{"compound": "ordered Cs1.5Rb0.5CuP", "space_group": "#6", "method": "HSE06", "calculated least direct gap [eV]": 1.69, "calculated band gap with spin-orbit coupling [eV]": 1.45}
{"compound": "Zn3Cs2O4", "space_group": "#72", "method": "HSE06", "calculated least direct gap [eV]": 3.72, "calculated band gap with spin-orbit coupling [eV]": 3.72}
{"compound": "C10H10Cl5FeN2", "space_group": "#40", "method": "r²SCAN+rVV10", "calculated least direct gap [eV]": 1.84}
{"compound": "W3HfTl2O12", "space_group": "#166", "method": "HSE06", "calculated least direct gap [eV]": 4.00, "calculated band gap with spin-orbit coupling [eV]": 3.82, "calculated least direct gap with spin-orbit coupling [eV]": 3.98}
{"compound": "C13H11BrO2", "space_group": "#4", "method": "HSE06", "calculated least direct gap [eV]": 2.98, "calculated band gap with spin-orbit coupling [eV]": 2.85}
{"compound": "CoGe", "space_group": "#62", "method": "GW (G0W0@HSE06)", "calculated least direct gap [eV]": 1.15, "calculated band gap with spin-orbit coupling [eV]": 1.02, "quasiparticle weight at valence top": 0.73, "quasiparticle weight at conduction bottom": 0.74, "experiment": "CoGe (P213): band gap 0 eV (metallic, no gap)"}
{"compound": "InRuF6", "space_group": "R-3", "method": "HSE06", "calculated least direct gap [eV]": 2.79}
{"compound": "SrLiAsS3", "space_group": "#14", "method": "HSE06", "calculated least direct gap [eV]": 2.65, "calculated band gap with spin-orbit coupling [eV]": 2.62}
{"compound": "HgGeF6", "space_group": "R-3", "method": "HSE06", "calculated least direct gap [eV]": 4.96, "calculated band gap with spin-orbit coupling [eV]": 4.81, "calculated least direct gap with spin-orbit coupling [eV]": 4.82}
{"compound": "KTcS2O8", "space_group": "#148", "method": "HSE06", "calculated least direct gap [eV]": 2.38}
{"compound": "EuLiFr2Cl6", "space_group": "#225", "method": "HSE06", "calculated least direct gap [eV]": 2.36}
{"compound": "Co2CuCsCl8", "space_group": "#148", "method": "HSE06", "calculated least direct gap [eV]": 1.10}
{"compound": "TcTl3Br7", "space_group": "#8", "method": "HSE06", "calculated least direct gap [eV]": 2.13}
{"compound": "C19H14O2S3", "space_group": "#2", "method": "HSE06", "calculated least direct gap [eV]": 2.69, "calculated band gap with spin-orbit coupling [eV]": 2.69}
{"compound": "MoZnRa2O6", "space_group": "#225", "method": "HSE06", "calculated least direct gap [eV]": 3.66, "calculated band gap with spin-orbit coupling [eV]": 3.52, "calculated least direct gap with spin-orbit coupling [eV]": 3.66}
{"compound": "NbCrO4", "space_group": "#60", "method": "HSE06", "calculated least direct gap [eV]": 3.64, "experiment": "NbCrO4 (alloy, P42/mnm): band gap 2.39 eV (UV-vis diffuse reflectance)"}
{"compound": "TiCl4", "space_group": "#14", "method": "HSE06", "calculated least direct gap [eV]": 4.66, "calculated band gap with spin-orbit coupling [eV]": 4.62}
{"compound": "Ru2Cs4OCl10", "space_group": "#61", "method": "HSE06", "calculated least direct gap [eV]": 1.66, "calculated band gap with spin-orbit coupling [eV]": 1.58}
{"compound": "RbNa2CuS2", "space_group": "I4/mmm", "method": "r²SCAN+rVV10", "calculated least direct gap [eV]": 2.73}
{"compound": "Ta2NiCa2O8", "space_group": "#15", "method": "HSE06", "calculated least direct gap [eV]": 5.15, "calculated band gap with spin-orbit coupling [eV]": 4.78}
{"compound": "CsKMnBr4", "space_group": "P21/m", "method": "HSE06", "calculated least direct gap [eV]": 4.73}
{"compound": "SnCaSeS", "space_group": "#25", "method": "r²SCAN+rVV10", "calculated least direct gap [eV]": 0.18, "calculated band gap with spin-orbit coupling [eV]": 0.00}
{"compound": "MoSc2O6", "space_group": "#136", "method": "HSE06", "calculated least direct gap [eV]": 3.08, "calculated band gap with spin-orbit coupling [eV]": 3.05}
{"compound": "NpCuBiO6", "space_group": "#9", "method": "r²SCAN+U", "calculated least direct gap [eV]": 0.55, "calculated band gap with spin-orbit coupling [eV]": 0.38}
{"compound": "C6H4CuN5", "space_group": "#2", "method": "r²SCAN+rVV10", "calculated least direct gap [eV]": 1.93}
{"compound": "BaLaFeTiO6", "space_group": "F-43m", "method": "r²SCAN+U", "calculated least direct gap [eV]": 2.47}
{"compound": "C18H16ClN2OP", "space_group": "#2", "method": "HSE06", "calculated least direct gap [eV]": 3.71, "calculated band gap with spin-orbit coupling [eV]": 3.71}
{"compound": "C10H8CdClN3S", "space_group": "P-1", "method": "HSE06", "calculated least direct gap [eV]": 3.58, "calculated band gap with spin-orbit coupling [eV]": 3.49}
{"compound": "RbBaCrS4", "space_group": "P21/m", "method": "HSE06", "calculated least direct gap [eV]": 1.00}
{"compound": "SnNaBrCl2", "space_group": "#11", "method": "HSE06", "calculated least direct gap [eV]": 3.48, "calculated band gap with spin-orbit coupling [eV]": 3.27, "calculated least direct gap with spin-orbit coupling [eV]": 3.41}
{"compound": "C10H9ClN2O6", "space_group": "#2", "method": "HSE06", "calculated least direct gap [eV]": 3.94, "calculated band gap with spin-orbit coupling [eV]": 3.90}
{"compound": "Ba6ZrO8", "space_group": "Fm-3m", "method": "HSE06", "calculated least direct gap [eV]": 4.00, "calculated band gap with spin-orbit coupling [eV]": 3.93}